Relaxed structures from a DFT study of Pt on Nb's site in LiNbO3 (R3c)

They can include metastable forms and reference structures, such as a clean host or a free molecule. Learned potentials proposed many of the starting structures, and made any amorphous part.

A periodic cell (Li16Nb15O48Pt, charge +5), relaxed in HSE06 with forces of up to 0.11 eV/Å left:
80
Lattice="-5.1376 -8.8986 0 -10.2753 0 0 -5.1376 -2.9662 -9.2559" pbc="T T T"
Nb -17.865 -10.34 -8.635
Nb -12.913 -10.313 -8.614
Nb -15.434 -6.008 -8.602
Nb -10.273 -5.93 -8.58
O -14.471 -10.647 -7.67
O -17.384 -8.85 -7.664
O -14.388 -7.204 -7.663
O -9.206 -7.183 -7.677
O -11.892 -6.248 -7.679
O -9.736 -4.387 -7.676
O -12.171 -8.957 -7.57
O -6.706 -6.067 -7.563
O -14.773 -4.337 -7.558
O -11.963 -2.771 -7.555
O -9.398 -10.639 -7.535
O -6.662 -2.824 -7.52
Li -10.241 -8.752 -7.028
Li -12.739 -4.555 -7.012
Li -7.858 -4.494 -7.005
Li -15.405 -8.895 -6.889
Pt -5.137 -2.967 -6.403
Nb -12.841 -7.415 -6.211
Nb -7.707 -7.411 -6.217
Nb -10.29 -2.962 -6.217
O -10.923 -10.51 -5.366
O -13.866 -8.699 -5.353
O -8.784 -8.733 -5.387
O -13.447 -5.842 -5.376
O -5.986 -4.236 -5.4
O -8.619 -3.245 -5.38
O -13.906 -3.095 -5.366
O -16.015 -10.344 -5.344
O -16.374 -7.658 -5.335
O -11.206 -7.662 -5.303
O -8.314 -5.872 -5.317
O -11.325 -4.264 -5.317
Li -10.278 -5.924 -4.762
Li -7.67 -10.281 -4.622
Li -15.338 -6.011 -4.618
Li -7.81 -1.504 -4.616
Nb -15.408 -8.898 -3.903
Nb -10.252 -8.803 -3.874
Nb -12.777 -4.502 -3.873
Nb -7.789 -4.48 -3.874
O -4.223 -4.663 -3.112
O -7.039 -2.924 -3.142
O -4.129 -1.329 -3.11
O -11.886 -9.12 -3.042
O -6.771 -9.148 -3.034
O -14.802 -7.364 -3.029
O -6.728 -5.754 -3.032
O -12.208 -2.949 -3.029
O -9.243 -1.302 -3.041
O -9.605 -7.355 -2.943
O -11.849 -5.798 -2.942
O -9.38 -4.638 -2.947
Li -12.908 -7.452 -2.39
Li -7.643 -7.47 -2.386
Li -5.135 -2.97 -2.398
Li -10.255 -2.884 -2.377
Nb -10.272 -5.908 -1.58
Nb -5.165 -5.922 -1.613
Nb -7.692 -1.455 -1.608
Nb -2.565 -1.505 -1.613
O -8.293 -8.863 -0.702
O -13.471 -8.845 -0.711
O -6.146 -7.24 -0.68
O -13.818 -6.184 -0.68
O -5.771 -4.405 -0.747
O -8.731 -2.752 -0.717
O -3.585 -2.792 -0.746
O -11.216 -1.695 -0.673
O -6.077 -1.705 -0.732
O -11.237 -7.265 -0.643
O -8.649 -6.095 -0.622
O -10.952 -4.43 -0.633
Li -15.401 -8.89 -0.344
Li -2.675 -4.461 -0.033
Li -7.672 -4.339 -0.029
Li -5.06 -0.086 -0.041

A periodic cell (Li16Nb15O48Pt, charge +5), relaxed in HSE06 with forces of up to 0.13 eV/Å left:
80
Lattice="-5.1376 -8.8986 0 -10.2753 0 0 -5.1376 -2.9662 -9.2559" pbc="T T T"
Nb -17.768 -10.37 -8.689
Nb -12.951 -10.203 -8.685
Nb -15.513 -6.121 -8.686
Nb -10.271 -5.929 -8.569
O -14.443 -10.644 -7.666
O -17.397 -8.868 -7.664
O -14.395 -7.192 -7.663
O -9.205 -7.175 -7.662
O -11.884 -6.246 -7.665
O -9.734 -4.39 -7.658
O -12.186 -8.945 -7.592
O -6.713 -6.076 -7.59
O -11.923 -2.772 -7.596
O -9.458 -10.473 -7.48
O -14.613 -4.365 -7.481
O -6.743 -2.953 -7.481
Li -10.288 -8.648 -7.004
Li -12.615 -4.564 -7.008
Li -7.914 -4.581 -6.998
Li -15.41 -8.899 -6.865
Pt -5.134 -2.965 -6.388
Nb -12.859 -7.415 -6.215
Nb -7.699 -7.426 -6.216
Nb -10.274 -2.948 -6.216
O -13.871 -8.715 -5.352
O -8.759 -8.705 -5.358
O -13.436 -5.866 -5.351
O -11.056 -10.495 -5.262
O -16.029 -10.329 -5.35
O -16.351 -7.654 -5.342
O -11.204 -7.708 -5.331
O -8.274 -5.845 -5.338
O -5.93 -4.331 -5.265
O -11.358 -4.244 -5.341
O -8.64 -3.232 -5.349
O -13.835 -2.973 -5.26
Li -10.275 -5.93 -4.923
Li -7.66 -10.246 -4.595
Li -15.317 -6.037 -4.592
Li -7.844 -1.507 -4.591
Nb -15.411 -8.896 -3.94
Nb -10.252 -8.837 -3.857
Nb -12.8 -4.494 -3.857
Nb -7.772 -4.46 -3.858
O -4.212 -4.673 -3.074
O -7.072 -2.919 -3.074
O -4.131 -1.318 -3.076
O -6.751 -9.167 -3.015
O -11.877 -9.094 -3.01
O -14.831 -7.374 -3.012
O -9.572 -7.347 -2.955
O -11.853 -5.829 -2.951
O -6.743 -5.74 -3.003
O -9.402 -4.619 -2.955
O -12.207 -2.969 -3.001
O -9.244 -1.267 -3.012
Li -12.949 -7.474 -2.441
Li -7.599 -7.484 -2.437
Li -10.269 -2.841 -2.434
Li -5.136 -2.968 -2.339
Nb -10.274 -5.93 -1.711
Nb -5.153 -5.911 -1.591
Nb -7.687 -1.481 -1.589
Nb -2.581 -1.501 -1.588
Li -15.416 -8.899 -0.842
O -13.481 -8.854 -0.679
O -8.297 -8.86 -0.699
O -11.187 -7.28 -0.664
O -6.15 -7.252 -0.684
O -13.809 -6.196 -0.687
O -8.66 -6.05 -0.653
O -10.988 -4.471 -0.659
O -5.774 -4.402 -0.724
O -8.741 -2.75 -0.697
O -3.587 -2.804 -0.73
O -11.207 -1.692 -0.671
O -6.066 -1.704 -0.718
Li -2.736 -4.498 -0.007
Li -7.668 -4.28 -0.003
Li -5.017 -0.113 -0.001

A periodic cell (Li16Nb15O48Pt, charge +4, net moment 1 μB), relaxed in HSE06 with forces of up to 0.25 eV/Å left:
80
Lattice="-5.1376 -8.8986 0 -10.2753 0 0 -5.1376 -2.9662 -9.2559" pbc="T T T"
Li -10.241 -3.029 -9.222
Nb -12.964 -10.212 -8.702
Nb -15.495 -6.128 -8.685
Nb -10.263 -5.929 -8.564
Nb -17.997 -10.379 -8.521
O -14.466 -10.641 -7.673
O -9.432 -10.573 -7.653
O -17.381 -8.837 -7.662
O -14.395 -7.222 -7.666
O -9.207 -7.188 -7.67
O -11.886 -6.259 -7.676
O -12.166 -8.998 -7.571
O -6.698 -6.05 -7.584
O -9.729 -4.395 -7.647
O -11.93 -2.765 -7.585
O -14.572 -4.417 -7.488
O -6.7 -2.922 -7.527
Li -10.226 -8.79 -7.064
Li -7.891 -4.539 -6.966
Li -15.436 -8.898 -6.893
Li -12.609 -4.587 -6.941
Pt -5.114 -2.985 -6.435
Nb -12.842 -7.44 -6.213
Nb -7.688 -7.413 -6.215
Nb -10.268 -2.923 -6.219
O -13.867 -8.727 -5.352
O -13.415 -5.886 -5.355
O -11.018 -10.491 -5.303
O -16.048 -10.323 -5.35
O -8.742 -8.687 -5.336
O -11.194 -7.704 -5.328
O -16.346 -7.639 -5.34
O -8.287 -5.836 -5.344
O -11.336 -4.25 -5.34
O -5.956 -4.314 -5.303
O -8.65 -3.207 -5.337
O -13.841 -3.008 -5.311
Li -10.261 -5.916 -4.891
Li -7.699 -10.249 -4.552
Li -15.32 -6.01 -4.614
Li -7.814 -1.507 -4.568
Nb -15.405 -8.893 -3.917
Nb -10.237 -8.83 -3.861
Nb -12.772 -4.486 -3.878
Nb -7.811 -4.45 -3.855
O -4.209 -4.641 -3.132
O -7.08 -2.91 -3.066
O -4.131 -1.295 -3.053
O -6.763 -9.15 -3.022
O -11.876 -9.104 -3.034
O -14.811 -7.363 -3.03
O -6.739 -5.73 -3.036
O -9.406 -4.632 -2.962
O -12.203 -2.963 -2.993
O -9.255 -1.288 -3.031
O -9.578 -7.342 -2.937
O -11.864 -5.82 -2.95
Li -7.594 -7.446 -2.448
Li -5.13 -2.952 -2.362
Li -10.26 -2.887 -2.414
Li -12.951 -7.471 -2.323
Nb -10.346 -6.015 -1.645
Nb -5.158 -5.89 -1.632
Nb -7.682 -1.472 -1.602
Nb -2.557 -1.482 -1.572
O -6.197 -7.208 -0.754
O -8.315 -8.855 -0.68
O -13.455 -8.831 -0.734
O -13.829 -6.167 -0.712
O -10.996 -4.442 -0.679
O -5.766 -4.378 -0.746
O -3.57 -2.787 -0.722
O -8.747 -2.736 -0.683
O -6.076 -1.693 -0.705
O -11.259 -7.241 -0.645
O -8.677 -6.03 -0.625
O -11.2 -1.65 -0.638
Li -15.395 -8.802 -0.518
Li -2.707 -4.505 -0.014
Li -7.659 -4.277 -0.032

A periodic cell (Li16Nb15O48Pt, charge +3, net moment 2 μB), relaxed in HSE06 with forces of up to 0.14 eV/Å left:
80
Lattice="-5.1376 -8.8986 0 -10.2753 0 0 -5.1376 -2.9662 -9.2559" pbc="T T T"
Nb -17.952 -10.37 -8.555
Nb -12.862 -10.368 -8.56
Nb -15.429 -5.982 -8.57
Nb -10.273 -5.933 -8.578
O -14.472 -10.635 -7.659
O -9.427 -10.571 -7.68
O -9.22 -7.192 -7.673
O -11.895 -6.24 -7.678
O -9.717 -4.393 -7.67
O -6.696 -2.899 -7.667
O -12.18 -8.957 -7.586
O -17.377 -8.855 -7.647
O -14.399 -7.213 -7.646
O -6.73 -6.091 -7.613
O -14.74 -4.347 -7.597
O -11.938 -2.789 -7.592
Li -10.221 -8.773 -7.037
Li -12.73 -4.582 -7.023
Li -7.853 -4.47 -7.05
Li -15.411 -8.902 -6.908
Pt -5.141 -2.958 -6.492
Nb -12.841 -7.433 -6.212
Nb -7.695 -7.408 -6.219
Nb -10.282 -2.951 -6.219
O -10.973 -10.54 -5.438
O -8.767 -8.69 -5.356
O -13.423 -5.885 -5.352
O -5.96 -4.296 -5.369
O -13.815 -2.996 -5.365
O -16.034 -10.337 -5.348
O -13.858 -8.725 -5.345
O -11.193 -7.688 -5.323
O -16.355 -7.647 -5.342
O -8.283 -5.84 -5.348
O -11.335 -4.259 -5.34
O -8.641 -3.221 -5.349
Li -10.265 -5.919 -4.731
Li -7.679 -10.261 -4.611
Li -15.329 -6.025 -4.611
Li -7.819 -1.508 -4.565
Nb -15.412 -8.898 -3.906
Nb -12.782 -4.519 -3.864
Nb -7.794 -4.451 -3.854
Nb -10.233 -8.79 -3.849
O -11.884 -9.115 -3.053
O -6.784 -9.136 -3.05
O -4.221 -4.657 -3.12
O -7.078 -2.916 -3.073
O -4.144 -1.328 -3.117
O -14.79 -7.368 -3.04
O -11.838 -5.806 -2.952
O -6.725 -5.737 -3.05
O -9.389 -4.644 -2.957
O -12.215 -2.959 -3.031
O -9.264 -1.306 -3.03
O -9.587 -7.347 -2.943
Li -5.141 -2.964 -2.37
Li -12.892 -7.457 -2.336
Li -7.635 -7.442 -2.34
Li -10.279 -2.903 -2.331
Nb -5.151 -5.916 -1.614
Nb -7.694 -1.47 -1.599
Nb -2.568 -1.498 -1.612
Nb -10.276 -5.927 -1.521
O -8.324 -8.876 -0.717
O -13.465 -8.838 -0.74
O -6.174 -7.223 -0.749
O -13.811 -6.152 -0.701
O -5.774 -4.396 -0.741
O -8.717 -2.757 -0.689
O -3.585 -2.795 -0.74
O -11.21 -1.709 -0.722
O -6.072 -1.692 -0.721
O -11.266 -7.25 -0.645
O -8.652 -6.118 -0.624
O -10.932 -4.41 -0.636
Li -15.415 -8.872 -0.255
Li -7.68 -4.382 -0.007
Li -2.637 -4.45 -0.003
Li -5.096 -0.048 -0.005

A periodic cell (Li16Nb15O48Pt, charge +2, net moment 3 μB), relaxed in HSE06:
80
Lattice="-5.1376 -8.8986 0 -10.2753 0 0 -5.1376 -2.9662 -9.2559" pbc="T T T"
Nb -10.272 -5.931 -8.573
Nb -17.982 -10.374 -8.54
Nb -12.846 -10.383 -8.542
Nb -15.404 -5.931 -8.542
O -14.474 -10.622 -7.656
O -17.366 -8.856 -7.651
O -14.397 -7.228 -7.654
O -9.23 -7.202 -7.675
O -11.897 -6.213 -7.679
O -9.701 -4.396 -7.672
O -9.406 -10.563 -7.648
O -12.185 -8.925 -7.617
O -6.733 -6.1 -7.624
O -14.72 -4.377 -7.639
O -6.703 -2.865 -7.641
O -11.907 -2.784 -7.621
Li -10.223 -8.794 -7.038
Li -12.769 -4.548 -7.035
Li -7.821 -4.461 -7.026
Li -15.409 -8.898 -6.929
Pt -5.136 -2.968 -6.444
Nb -12.849 -7.428 -6.228
Nb -7.691 -7.409 -6.229
Nb -10.288 -2.95 -6.227
O -11.021 -10.484 -5.352
O -16.038 -10.335 -5.352
O -13.86 -8.719 -5.351
O -8.746 -8.693 -5.36
O -13.435 -5.879 -5.359
O -8.287 -5.845 -5.354
O -11.348 -4.254 -5.354
O -8.654 -3.224 -5.353
O -11.201 -7.695 -5.343
O -16.351 -7.639 -5.341
O -5.962 -4.305 -5.349
O -13.842 -3.009 -5.345
Li -10.269 -5.927 -4.698
Li -7.677 -10.282 -4.62
Li -15.342 -5.998 -4.623
Li -7.801 -1.505 -4.621
Nb -15.41 -8.897 -3.907
Nb -10.239 -8.826 -3.872
Nb -12.798 -4.51 -3.871
Nb -7.787 -4.454 -3.869
O -4.219 -4.665 -3.091
O -7.065 -2.921 -3.084
O -4.134 -1.324 -3.087
O -11.888 -9.116 -3.049
O -6.78 -9.127 -3.047
O -14.783 -7.371 -3.038
O -9.609 -7.356 -2.975
O -11.841 -5.798 -2.978
O -6.724 -5.744 -3.045
O -9.382 -4.648 -2.981
O -12.218 -2.952 -3.042
O -9.265 -1.312 -3.042
Li -5.136 -2.969 -2.359
Li -12.872 -7.448 -2.318
Li -7.661 -7.433 -2.326
Li -10.283 -2.923 -2.321
Nb -5.151 -5.922 -1.609
Nb -7.697 -1.474 -1.609
Nb -2.569 -1.494 -1.609
Nb -10.278 -5.929 -1.522
O -8.327 -8.876 -0.708
O -13.466 -8.846 -0.739
O -11.278 -7.249 -0.664
O -6.162 -7.237 -0.738
O -13.806 -6.15 -0.698
O -10.919 -4.412 -0.659
O -5.776 -4.404 -0.737
O -8.707 -2.772 -0.709
O -3.58 -2.799 -0.737
O -11.21 -1.71 -0.73
O -6.071 -1.696 -0.726
O -8.645 -6.137 -0.65
Li -15.412 -8.89 -0.172
Li -7.689 -4.411 -0.004
Li -2.602 -4.446 -0.002
Li -5.119 -0.027 -0.006

A periodic cell (Li16Nb15O48Pt, charge +1, net moment 2 μB), relaxed in HSE06 with forces of up to 0.12 eV/Å left:
80
Lattice="-5.1376 -8.8986 0 -10.2753 0 0 -5.1376 -2.9662 -9.2559" pbc="T T T"
Nb -15.406 -5.935 -8.556
Nb -10.271 -5.946 -8.555
Nb -17.978 -10.37 -8.54
Nb -12.839 -10.366 -8.541
O -14.471 -10.62 -7.664
O -12.22 -8.874 -7.652
O -17.347 -8.85 -7.662
O -14.41 -7.232 -7.662
O -9.26 -7.228 -7.656
O -11.912 -6.178 -7.681
O -6.755 -6.113 -7.664
O -9.683 -4.408 -7.667
O -9.372 -10.557 -7.632
O -14.763 -4.393 -7.634
O -11.886 -2.784 -7.634
O -6.689 -2.807 -7.607
Li -12.806 -4.509 -7.016
Li -7.778 -4.449 -7.017
Li -15.401 -8.895 -6.936
Li -10.284 -8.88 -6.912
Pt -5.117 -2.929 -6.395
Nb -12.848 -7.402 -6.228
Nb -7.683 -7.407 -6.23
Nb -10.28 -2.957 -6.228
O -16.032 -10.333 -5.36
O -10.918 -10.307 -5.354
O -13.846 -8.708 -5.352
O -13.473 -5.845 -5.374
O -8.27 -5.835 -5.37
O -11.332 -4.254 -5.352
O -8.644 -3.206 -5.352
O -8.694 -8.674 -5.335
O -16.335 -7.626 -5.348
O -11.22 -7.614 -5.346
O -5.977 -4.234 -5.31
O -13.825 -3.018 -5.345
Li -10.255 -5.953 -4.66
Li -7.675 -1.505 -4.673
Li -7.668 -10.288 -4.623
Li -15.366 -5.959 -4.637
Nb -15.396 -8.902 -3.91
Nb -10.297 -8.946 -3.947
Nb -12.82 -4.503 -3.882
Nb -7.77 -4.45 -3.881
O -4.221 -4.666 -3.066
O -4.125 -1.329 -3.059
O -11.923 -9.128 -3.035
O -6.766 -9.128 -3.044
O -14.775 -7.377 -3.031
O -9.672 -7.396 -3.024
O -11.868 -5.794 -2.991
O -6.721 -5.753 -3.046
O -9.383 -4.666 -3.019
O -12.22 -2.95 -3.05
O -7.08 -2.941 -3.04
O -9.274 -1.318 -3.035
Li -7.715 -7.448 -2.364
Li -5.14 -2.972 -2.351
Li -12.864 -7.454 -2.313
Li -10.286 -2.955 -2.314
Nb -10.273 -5.978 -1.577
Nb -5.152 -5.933 -1.605
Nb -7.702 -1.473 -1.602
Nb -2.578 -1.493 -1.609
O -13.484 -8.86 -0.714
O -8.324 -8.885 -0.7
O -11.29 -7.269 -0.687
O -6.153 -7.25 -0.724
O -13.804 -6.155 -0.702
O -8.639 -6.169 -0.694
O -10.898 -4.447 -0.694
O -5.778 -4.415 -0.73
O -8.716 -2.784 -0.713
O -3.582 -2.804 -0.731
O -11.212 -1.721 -0.736
O -6.078 -1.699 -0.72
Li -15.419 -8.91 -0.108
Li -2.579 -4.452 -0.01
Li -7.706 -4.425 -0.01
Li -5.123 -0.027 -0.007

A periodic cell (Li16Nb15O48Pt, net moment 1 μB), relaxed in HSE06 with forces of up to 0.12 eV/Å left:
80
Lattice="-5.1376 -8.8986 0 -10.2753 0 0 -5.1376 -2.9662 -9.2559" pbc="T T T"
Nb -17.962 -10.364 -8.56
Nb -15.418 -5.94 -8.554
Nb -12.846 -10.366 -8.541
Nb -10.26 -5.934 -8.54
O -14.48 -10.61 -7.665
O -17.337 -8.854 -7.67
O -12.219 -8.868 -7.654
O -14.409 -7.238 -7.667
O -9.275 -7.25 -7.661
O -11.908 -6.163 -7.675
O -6.773 -6.152 -7.685
O -11.866 -2.79 -7.664
O -9.336 -10.581 -7.624
O -14.794 -4.413 -7.618
O -9.651 -4.416 -7.646
O -6.705 -2.794 -7.61
Li -12.834 -4.479 -6.998
Li -15.411 -8.891 -6.94
Li -10.282 -8.915 -6.914
Li -7.681 -4.46 -6.912
Pt -5.144 -2.938 -6.389
Nb -12.849 -7.397 -6.226
Nb -7.706 -7.417 -6.227
Nb -10.285 -2.953 -6.227
O -16.049 -10.324 -5.362
O -13.851 -8.71 -5.355
O -13.489 -5.856 -5.368
O -8.333 -5.891 -5.368
O -11.352 -4.246 -5.367
O -10.942 -10.311 -5.341
O -8.703 -8.718 -5.35
O -16.347 -7.619 -5.343
O -11.226 -7.608 -5.343
O -6.17 -4.247 -5.307
O -8.689 -3.175 -5.315
O -13.872 -3.058 -5.315
Li -7.698 -10.329 -4.655
Li -5.146 -5.873 -4.692
Li -7.686 -1.498 -4.67
Li -10.24 -5.925 -4.619
Nb -10.304 -8.967 -3.955
Nb -7.621 -4.437 -3.956
Nb -15.402 -8.887 -3.91
Nb -12.835 -4.491 -3.894
O -9.327 -4.719 -3.055
O -12.214 -2.943 -3.052
O -11.929 -9.126 -3.029
O -6.767 -9.115 -3.034
O -14.766 -7.379 -3.024
O -9.663 -7.424 -3.032
O -11.859 -5.784 -3.027
O -6.695 -5.778 -3.024
O -4.206 -4.665 -3.034
O -7.089 -2.937 -2.998
O -9.279 -1.308 -3.032
O -4.129 -1.332 -3.043
Li -7.721 -7.433 -2.366
Li -10.238 -3.004 -2.367
Li -12.83 -7.433 -2.308
Li -5.138 -2.969 -2.335
Nb -10.225 -5.94 -1.639
Nb -5.152 -5.938 -1.599
Nb -7.702 -1.474 -1.598
Nb -2.569 -1.489 -1.608
O -13.485 -8.853 -0.716
O -8.325 -8.878 -0.706
O -6.13 -7.258 -0.7
O -11.278 -7.228 -0.719
O -13.792 -6.15 -0.702
O -8.617 -6.166 -0.705
O -10.875 -4.425 -0.732
O -5.773 -4.417 -0.723
O -8.711 -2.774 -0.701
O -3.573 -2.799 -0.723
O -11.212 -1.706 -0.723
O -6.075 -1.694 -0.709
Li -15.401 -8.903 -0.064
Li -10.27 -8.894 -0.023
Li -12.831 -4.457 -0.017
Li -7.704 -4.426 -0.017

A periodic cell (Li16Nb15O48Pt, charge -1), relaxed in HSE06 with forces of up to 0.18 eV/Å left:
80
Lattice="-5.1376 -8.8986 0 -10.2753 0 0 -5.1376 -2.9662 -9.2559" pbc="T T T"
Nb -17.955 -10.375 -8.559
Nb -12.86 -10.362 -8.559
Nb -15.412 -5.952 -8.557
Nb -10.273 -5.93 -8.531
O -14.494 -10.595 -7.677
O -17.336 -8.852 -7.671
O -12.213 -8.86 -7.677
O -14.41 -7.257 -7.671
O -9.284 -7.249 -7.656
O -6.773 -6.153 -7.684
O -11.913 -6.139 -7.661
O -9.631 -4.416 -7.656
O -11.842 -2.791 -7.676
O -9.315 -10.597 -7.629
O -14.796 -4.441 -7.611
O -6.722 -2.768 -7.624
Li -15.411 -8.903 -6.959
Li -10.29 -8.948 -6.918
Li -7.649 -4.453 -6.927
Li -12.863 -4.428 -6.917
Pt -5.142 -2.96 -6.394
Nb -12.847 -7.411 -6.223
Nb -7.708 -7.419 -6.225
Nb -10.27 -2.963 -6.223
O -16.055 -10.338 -5.356
O -13.848 -8.735 -5.355
O -11.217 -7.625 -5.356
O -8.336 -5.897 -5.367
O -11.274 -4.274 -5.365
O -10.895 -10.314 -5.304
O -8.685 -8.725 -5.341
O -16.342 -7.622 -5.347
O -13.49 -5.912 -5.344
O -6.166 -4.268 -5.296
O -13.771 -3.201 -5.294
O -8.657 -3.155 -5.33
Li -12.811 -10.395 -4.675
Li -5.14 -5.892 -4.669
Li -2.6 -1.5 -4.668
Li -10.272 -5.931 -4.618
Nb -10.31 -8.984 -3.958
Nb -12.898 -4.369 -3.961
Nb -7.612 -4.435 -3.961
Nb -15.412 -8.896 -3.911
O -9.673 -7.404 -3.053
O -9.308 -4.686 -3.056
O -11.937 -9.117 -3.024
O -6.772 -9.106 -3.032
O -14.77 -7.387 -3.026
O -6.695 -5.779 -3.023
O -11.849 -5.719 -3.05
O -4.203 -4.675 -3.005
O -12.196 -2.908 -3.022
O -7.079 -2.927 -2.996
O -9.287 -1.313 -3.026
O -4.134 -1.31 -3.002
Li -7.747 -7.416 -2.351
Li -10.252 -3.002 -2.352
Li -12.82 -7.379 -2.35
Li -5.135 -2.969 -2.331
Nb -10.28 -5.928 -1.694
Nb -5.15 -5.932 -1.6
Nb -7.704 -1.468 -1.601
Nb -2.561 -1.488 -1.598
O -13.491 -8.859 -0.708
O -8.333 -8.872 -0.706
O -6.141 -7.252 -0.716
O -11.299 -7.225 -0.743
O -8.656 -6.171 -0.729
O -13.799 -6.148 -0.696
O -10.884 -4.409 -0.735
O -5.78 -4.412 -0.716
O -8.711 -2.778 -0.705
O -3.569 -2.798 -0.716
O -11.208 -1.684 -0.704
O -6.077 -1.688 -0.706
Li -10.276 -8.873 -0.031
Li -5.138 -8.889 -0.009
Li -12.823 -4.457 -0.029
Li -7.723 -4.456 -0.032

A periodic cell (Li16Nb15O48Pt, charge -2, net moment 1 μB), relaxed in HSE06 with forces of up to 0.17 eV/Å left:
80
Lattice="-5.1376 -8.8986 0 -10.2753 0 0 -5.1376 -2.9662 -9.2559" pbc="T T T"
Li -10.233 -11.819 -9.208
Nb -17.923 -10.34 -8.578
Nb -12.855 -10.364 -8.544
Nb -15.411 -5.944 -8.541
Nb -10.27 -5.929 -8.514
O -9.292 -10.434 -7.805
O -14.494 -10.586 -7.661
O -17.294 -8.822 -7.67
O -12.217 -8.848 -7.663
O -14.409 -7.256 -7.654
O -6.771 -6.143 -7.662
O -11.83 -2.788 -7.656
O -9.282 -7.252 -7.65
O -11.909 -6.129 -7.641
O -14.773 -4.441 -7.624
O -9.619 -4.419 -7.64
O -6.733 -2.758 -7.613
Li -15.407 -8.895 -6.95
Li -10.291 -8.969 -6.925
Li -12.873 -4.378 -6.91
Li -7.63 -4.44 -6.882
Pt -5.122 -2.957 -6.381
Nb -12.847 -7.405 -6.208
Nb -7.719 -7.422 -6.212
Nb -10.279 -2.97 -6.218
O -11.272 -4.279 -5.351
O -16.053 -10.34 -5.336
O -10.894 -10.294 -5.282
O -8.679 -8.753 -5.339
O -13.843 -8.739 -5.339
O -16.349 -7.632 -5.326
O -11.223 -7.614 -5.341
O -13.505 -5.916 -5.327
O -8.403 -5.948 -5.338
O -6.281 -4.453 -5.253
O -13.734 -3.203 -5.278
O -8.663 -3.163 -5.317
Li -12.87 -1.506 -4.673
Li -7.661 -1.513 -4.677
Li -10.292 -5.93 -4.585
Li -5.148 -5.928 -4.644
Nb -10.31 -8.992 -3.95
Nb -15.412 -8.901 -3.898
Nb -7.599 -4.463 -3.944
Nb -12.907 -4.364 -3.948
O -11.861 -5.726 -3.051
O -11.936 -9.118 -3.009
O -6.771 -9.106 -3.014
O -14.772 -7.39 -3.02
O -9.664 -7.405 -3.046
O -9.363 -4.703 -3.05
O -4.23 -4.66 -3.01
O -12.193 -2.909 -2.991
O -7.073 -2.927 -2.987
O -9.292 -1.321 -3.011
O -4.132 -1.317 -2.984
O -6.72 -5.801 -2.943
Li -12.8 -7.365 -2.335
Li -7.758 -7.418 -2.327
Li -10.25 -3.022 -2.346
Li -5.142 -2.966 -2.317
Nb -10.264 -5.909 -1.706
Nb -5.145 -5.933 -1.585
Nb -7.698 -1.474 -1.595
Nb -2.554 -1.486 -1.581
O -11.285 -7.231 -0.777
O -13.755 -6.109 -0.759
O -13.472 -8.865 -0.711
O -8.337 -8.867 -0.695
O -6.123 -7.251 -0.688
O -8.653 -6.165 -0.719
O -10.883 -4.397 -0.727
O -5.772 -4.407 -0.693
O -8.702 -2.787 -0.695
O -3.561 -2.794 -0.697
O -11.205 -1.667 -0.681
O -6.067 -1.693 -0.694
Li -10.281 -8.861 -0.036
Li -7.723 -4.466 -0.022
Li -12.803 -4.449 -0.028

A periodic cell (Li16Nb15O48Pt, charge -3, net moment 2 μB), relaxed in HSE06:
80
Lattice="-5.1376 -8.8986 0 -10.2753 0 0 -5.1376 -2.9662 -9.2559" pbc="T T T"
Li -5.164 -2.966 -9.177
Nb -17.955 -10.35 -8.57
Nb -12.891 -10.347 -8.571
Nb -15.411 -5.972 -8.57
Nb -10.278 -5.922 -8.526
O -9.309 -10.449 -7.763
O -14.691 -4.497 -7.774
O -6.838 -2.818 -7.785
O -14.529 -10.566 -7.68
O -17.309 -8.822 -7.679
O -12.215 -8.842 -7.662
O -14.415 -7.286 -7.669
O -9.301 -7.248 -7.65
O -11.918 -6.119 -7.656
O -6.787 -6.147 -7.667
O -9.622 -4.411 -7.655
O -11.833 -2.785 -7.663
Li -15.421 -8.899 -6.962
Li -10.316 -8.964 -6.91
Li -12.903 -4.364 -6.917
Li -7.618 -4.435 -6.923
Pt -5.143 -2.957 -6.38
Nb -12.848 -7.396 -6.225
Nb -7.718 -7.411 -6.228
Nb -10.272 -2.966 -6.227
O -8.392 -5.929 -5.351
O -16.05 -10.336 -5.341
O -10.993 -10.155 -5.27
O -13.849 -8.723 -5.339
O -8.683 -8.736 -5.347
O -16.352 -7.621 -5.332
O -11.227 -7.553 -5.344
O -13.515 -5.904 -5.345
O -6.258 -4.422 -5.276
O -11.211 -4.296 -5.349
O -13.575 -3.194 -5.281
O -8.642 -3.135 -5.345
Li -17.993 -10.384 -4.669
Li -12.829 -10.376 -4.672
Li -5.151 -5.897 -4.652
Li -10.275 -5.928 -4.58
Nb -10.332 -8.994 -3.967
Nb -7.594 -4.434 -3.968
Nb -12.906 -4.339 -3.967
Nb -15.414 -8.888 -3.914
O -9.644 -7.361 -3.072
O -11.83 -5.75 -3.071
O -9.345 -4.665 -3.076
O -11.936 -9.075 -2.962
O -6.774 -9.097 -3.035
O -14.768 -7.379 -3.029
O -6.713 -5.781 -2.969
O -4.232 -4.65 -3.024
O -12.178 -2.916 -2.964
O -7.056 -2.899 -3.015
O -9.292 -1.307 -3.025
O -4.136 -1.335 -3.02
Li -12.806 -7.355 -2.342
Li -7.779 -7.397 -2.337
Li -10.253 -3.027 -2.344
Li -5.142 -2.961 -2.338
Nb -10.282 -5.928 -1.752
Nb -5.149 -5.922 -1.597
Nb -7.706 -1.469 -1.599
Nb -2.574 -1.479 -1.595
O -8.388 -8.848 -0.766
O -11.291 -7.223 -0.767
O -8.64 -6.155 -0.768
O -13.76 -6.106 -0.756
O -10.887 -4.393 -0.77
O -8.694 -2.816 -0.754
O -13.489 -8.864 -0.706
O -6.123 -7.24 -0.716
O -5.78 -4.4 -0.705
O -3.575 -2.793 -0.703
O -11.226 -1.669 -0.706
O -6.073 -1.686 -0.698
Li -7.734 -4.475 -0.053
Li -10.301 -8.847 -0.039
Li -12.796 -4.449 -0.041
